First-principles data

Compound, Space group, Case, Functional, Result, experiment
K2GeO3, Cmc2_1, -, r²SCAN+U, energy of formation -1.99 eV/atom, -
Ba2HfO4, I4/mmm, -, r2SCAN, net moment 0.00 μB/atom, -
CaO2, Pna2_1, start: r²SCAN, GW (G0W0@r²SCAN), computed band gap 7.04 eV, -
PdAu2Bi3, P6322, -, r2SCAN, density 12.66 g/cm³; cohesive energy 3.08 eV/atom; states at Fermi level 0.394 per eV per atom, -
KIr2Si2, I4/mmm, -, r2SCAN, energy of formation -0.56 eV/atom, -
NiP2, Pnnm, -, r2SCAN, energy of formation -0.44 eV/atom, "NiP2 (C2/c): formation enthalpy -129 kJ/mol (powder, thermochemical tables)"
VO2F, P21/c, -, r²SCAN+rVV10, density 3.63 g/cm³; energy above competing phases 57 meV/atom; cohesive energy 5.49 eV/atom, -
Ca2PdPt2Be, Cmcm, -, r2SCAN, energy of formation -0.81 eV/atom, -
BaAl2S4, P4/nbm, -, r2SCAN, computed least direct gap 4.34 eV, "BaAl2S4 (cubic, Pa-3): band gap 4.1 eV"
Li2Fe2MoO5, P-1, -, r²SCAN+U, net moment 0.90 μB/atom, -
Heusler Cu2HfAl, Fm-3m, -, r2SCAN, energy of formation -0.36 eV/atom, -
Lu4Nb2O11, P-1, -, PBE, computed band gap 2.92 eV, -
Cs2ZnOs(CN)6, Fm-3m, -, r²SCAN+rVV10, volume 18.5 Å³/atom, -
Pd13Ga5, C2/m, -, PBE, energy of formation -0.54 eV/atom, -
(H3O)MgF3·6H2O, P31c, -, r²SCAN+D3, volume 8.0 Å³/atom, -
EuSe2, I4/mcm, -, r2SCAN, energy of formation -1.56 eV/atom, -
MnCuAs, P-62m, -, r2SCAN, largest atomic moment 4.08 μB; magnetisation 0.00 T; size of the spin polarisation at Fermi level 0.0 %; lead of parallel spins over the best other order -227 meV per magnetic atom, "MnCuAs (Pnma): ordered moment 4.3 μB (for Mn, give or take 0.2, at 6 K, by neutron diffraction, on a single crystal of Cu₀.₉₈Mn₀.₉₆As)"
KMn3O6, Cmcm, -, r2SCAN, net moment 0.00 μB/atom, -
Li2FeVO4, Pm, -, r2SCAN, energy of formation -2.16 eV/atom, -
LaScNi2C4, C2/m, -, r2SCAN, density 5.94 g/cm³; energy above competing phases 33 meV/atom; cohesive energy 6.30 eV/atom; states at Fermi level 0.42 per eV per atom, -
Cr2O4(IO3), P1, -, r²SCAN+rVV10, density 4.17 g/cm³; cohesive energy 4.30 eV/atom, -
SrGeF6, Pna2_1, -, r2SCAN, density 4.07 g/cm³; cohesive energy 4.67 eV/atom, -
CsKO, R-3m, -, rev-vdW-DF2, net moment 0.00 μB/atom, -
LiFeO2, P-42_1m, -, r²SCAN+U, energy of formation -1.87 eV/atom, "LiFeO2 (cubic, Fm-3m): formation enthalpy -769 kJ/mol, or -1.993 eV/atom (298 K)"
MgAl2S4, Pc, -, r2SCAN, density 2.20 g/cm³; energy above competing phases 7 meV/atom; cohesive energy 4.35 eV/atom, -
Pb2CdF6, P-3m1, -, HSE06, computed band gap 5.04 eV, -
Cd5Zn3Se4S4, P-4, -, r2SCAN, volume 24.7 Å³/atom, -
Nd2Cu2O5, Pbam, -, r2SCAN, volume 12.0 Å³/atom, -
ZnSc2S4 thiospinel, -, -, r2SCAN, volume 20.6 Å³/atom, -
GaTaO4, P21212, -, r²SCAN+rVV10, density 8.18 g/cm³; cohesive energy 6.49 eV/atom, -
Na3CoO4, I-42m, -, PBE, energy of formation -1.22 eV/atom, -
K3AlH6, P21/c, -, r2SCAN, density 1.65 g/cm³; energy above competing phases 11 meV/atom; cohesive energy 2.32 eV/atom, -